VNiSi (F-43m), (110) surface, 3.9 Å film
functional: PBE
remark: doubtful
mean density of states in a window of roughly ±0.2 eV centred on EF: 0.393 states/eV per atom
spin polarization near the Fermi level: 63.02 %

B₂CoFe₃ (Fmm2), (110) surface plane, 8.8 Å film
functional: LDA
magnetization M: 1.00 μ_B/atom

Sn₄P₃ (tetratin triphosphide) (R3̄m)
functional: PBE
cell volume per atom: 23.9 A^3/atom

ordered Mg₀.₅Zn₀.₅Se (P3m1), chlorine replacing selenium (next to 1 Mg and 3 Zn), 1 in 18
functional: r²SCAN
remark: doubtful
substitution energy E_sub: 1.26 eV

BrCo₂P (P6̄m2), (112̄0) surface plane, 8.1 Å film
functional: PBE
mean density of states in a window of roughly ±0.2 eV centred on EF: 0.805 states/eV per atom

In₃PSb₂ (P3m1), tellurium replacing antimony (site 1 of 2), 1 in 8
functional: PBE+SOC
mean density of states in a window of roughly ±0.4 eV centred on EF: 0.129 states/eV per atom

ordered W₀.₇₅Mo₀.₂₅Si₂ (P2/m), arsenic replacing silicon (site 1 of 4), 6.25% As
functional: PBEsol
mean density of states in a window of roughly ±0.4 eV centred on EF: 0.180 states/eV per atom

MgS (magnesium sulfide), slab cut parallel to the (001) plane, about 10 Å thick, with Sn for the outermost Mg
functional: r²SCAN
valence band maximum below the vacuum level: 4.51 eV

AlAsGa₃In₂Sb₅ (Cm)
functional: PET-OMat-S (machine-learned potential)
cell volume per atom: 31.1 A^3/atom

PdSn₄ (Ccce)
functional: PBE
mean density of states in a window of roughly ±0.4 eV centred on EF: 0.415 states/eV per atom

AlAsIn₂Sb₂ (P3m1), (112̄0) surface plane, 4.4 Å film
functional: PBE
remark: doubtful: it includes the strain energy of another functional's geometry
E_surf: 0.31 J/m2

beta1-NiZn (P4/mmm), (110) surface plane, 9.4 Å film
functional: SevenNet-0 (machine-learned potential)
E_surf: 1.41 J/m2

Li2PdO2 (Immm)
functional: PBE
cell volume per atom: 10.8 A^3/atom
observed: volume = 10.41 Å³/atom (diffraction)

CSi₃ (Imm2)
functional: Tersoff (force field)
cell volume per atom: 14.5 A^3/atom

tetragonal hafnium oxide, (100) surface plane, 7.1 Å film
functional: revPBE
valence band maximum below the vacuum level: 5.88 eV

PtS₂Se₂Sn (Pm), ultrathin sheet, 2 layers
functional: PBE+D3(BJ)
remark: doubtful
effective mass of electrons: 1.04 m_0